First-principles data

With vdW-DF2, we obtain for monoclinic Ge3Sn3Si2 [Cm] (4.5 GPa) a D(EF) of 0.040 states/eV per atom.
Calculations on tetragonal Mn2Fe2PdNi3 [P4mm] (under uniaxial strain of +0.75% in the [001] direction) with GGA-PBEsol yield a DOS within ~0.2 eV of EF of 0.793 states/eV per atom, an electron spin polarization in an energy window around EF of -38.97 %, a maximum site-projected spin moment of 3.428 Bohr magnetons, an energy relative to the unstrained structure of 0.190 meV atom⁻¹ and a σ (uniaxial, tension positive) of 0.758 GPa.
Calculations on trigonal GaAlN2 [P3m1] (-1% isotropic strain within the (0001) plane) with GGA-PBEsol yield a computed E_gap of 2.6 eV.
Experimentally, RuAl (Pm-3m) has a volume of 13.39 Å³/atom (diffraction). Calculations on B2 RuAl [Pm-3m] with r²SCAN+SOC yield a V/N of 13 Å³/atom.
Experiment gives unstrained SrSi6N8 (Imm2) a band gap of 3.6 eV (powder, diffuse reflectance edge). With HSE06@PBE, we obtain for SrSi6N8 [Imm2] (-4.5% uniaxial strain along [001]) a computed E_gap of 4.8 eV.
Calculations on AgSbF2Br2 [P4mm] with PBE+D3(BJ) yield a crystallographic density Dx of 5.599 g/cm³, a mean distance to the closest neighbouring atom of 2.482 Å, a unit-cell edge length a of 3.873 Å, a unit-cell parameter c of 8.451 Å and a mean distance between the silver site and the 5 closest atoms of 2.775 Å.
With MACE-MPA-0 (machine-learned potential), we obtain for cubic BaTaO3 [Pm-3m] (remark: without LO-TO splitting) a highest phonon wavenumber at q = 0 (without LO–TO splitting) of 472 1/cm.
With GGA-PBEsol, we obtain for CdInAlO4 [R3m] (+0.75% biaxial strain in the (0001) plane) (remark: doubtful) a hole conductivity effective mass (directional harmonic mean) of 2.724 m₀.
With GW (G0W0@PBE), we obtain for orthorhombic Sc2InAlN4 [Pmmm] (20 GPa) a computed E_gap of 1.8 eV.
With GGA-PBEsol, we obtain for rutile NiF2 [P42/mnm] (-1.6% isotropic strain within the (001) plane) an electron band mass of 2.14 m₀.
With WC, we obtain for Ba3Al2TiO8 [Cm] (remark: doubtful) a hole conductivity effective mass (directional harmonic mean) of 3.111 m₀.
With GGA-PBE, we obtain for trigonal CoCuIn [P3m1] (-0.5% isotropic strain within the (0001) plane) a DOS within ~0.2 eV of EF of 0.735 states/eV per atom.
Calculations on rhombohedral Gd2Co15Ni2 [R-3m] with PBE+U yield a maximum site-projected spin moment of 7.050 Bohr magnetons.
Calculations on rhombohedral AuAg3 [R-3m] with EAM (force field) yield a V/N of 17 Å³/atom.
With PET-OMat-S (machine-learned potential), we obtain for orthorhombic LiCuGa2S4 [Ama2] an E_f of -0.8 eV per atom.
Calculations on rhombohedral CdCl2 [R-3m] (under uniaxial strain of -1.5% in the [1-100] direction) with PBE+D3(BJ) yield a lowest zone-centre optic mode frequency (negative when imaginary) of 125.8 1/cm.
With LDA, we obtain for monoclinic PtCu [C2] (remark: doubtful) a DOS within ~0.4 eV of EF of 0.704 states/eV per atom.
With LDA, we obtain for trigonal VSnSe2S2 [P3m1] (ε = -4.5% along [1-100], all other strain components zero) a computed E_gap of 0.0 eV.
Calculations on hexagonal MoVS4 [P-6m2] (in the MoVSe4 lattice) with rev-vdW-DF2 yield an electron spin polarization in an energy window around EF of -52.89 % and a maximum site-projected spin moment of 0.799 Bohr magnetons.
Calculations on rhombohedral ZrV4Nb3N8 [R3m] (10 GPa) with LDA yield a V/N of 9 Å³/atom.
With r²SCAN, we obtain for Na2CrV3O8 [P1] a magnetic moment per atom of 0.0 μB per atom.
Calculations on hexagonal WS3 [P6/mmm] with GGA-PBEsol yield a crystallographic density Dx of 4.257 g/cm³, a mean distance to the closest neighbouring atom of 2.324 Å, a unit-cell edge length a of 9.033 Å, a unit-cell parameter c of 4.637 Å and a mean distance between the sulfur site and the 2 closest atoms of 2.326 Å.
With LDA, we obtain for cubic LiCl [Fm-3m] (3 GPa) a hole conductivity effective mass (directional harmonic mean) of 1.116 m₀.
With LDA, we obtain for hexagonal MoPtTe4 [P-6m2] a lowest zone-centre optic mode frequency (negative when imaginary) of 30.06 1/cm.
With revPBE, we obtain for Ti3Co3SiGe2 [P-62m] a magnetic moment per atom of 0.1 μB per atom.
With SevenNet-l3i5 (machine-learned potential), we obtain for orthorhombic PtCo2Si6 [Immm] a V/N of 14 Å³/atom.
In the lab, unstrained Fe1.5Co1.5Si (alloy, Fm-3m) shows a saturation moment per atom of 1.405 μB (1.8 K, SQUID magnetometry). With WC, we obtain for Fe3Co3Si2 [R3m] (-4.5% biaxial strain in the (0001) plane) a magnetic moment per atom of 1.2 μB per atom.
With GGA-PBEsol, we obtain for Sc2Fe17C3 [R-3m] (+1.2% uniaxial strain along [0001]) a DOS within ~0.4 eV of EF of 1.048 states/eV per atom, an electron spin polarization in an energy window around EF of -6.78 %, a maximum site-projected spin moment of 2.337 Bohr magnetons, an energy relative to the unstrained structure of 1.351 meV atom⁻¹ and a σ (uniaxial, tension positive) of 3.227 GPa.
With SevenNet-0 (machine-learned potential), we obtain for orthorhombic Sc2Mo4Al3C3 [Cmcm] a V/N of 14 Å³/atom.
With LAK, we obtain for a 2D sheet of PtS2 an ionization potential (IP) of 6.8 eV.
With GFN1-xTB (tight binding), we obtain for Ag2ClBr [Imma] (+2.4% biaxial strain in the (001) plane) a V/N of 24 Å³/atom.
Calculations on orthorhombic TiVGe4 [F222] (-1.6% isotropic strain within the (001) plane) with r²SCAN yield a DOS within ~0.2 eV of EF of 0.364 states/eV per atom.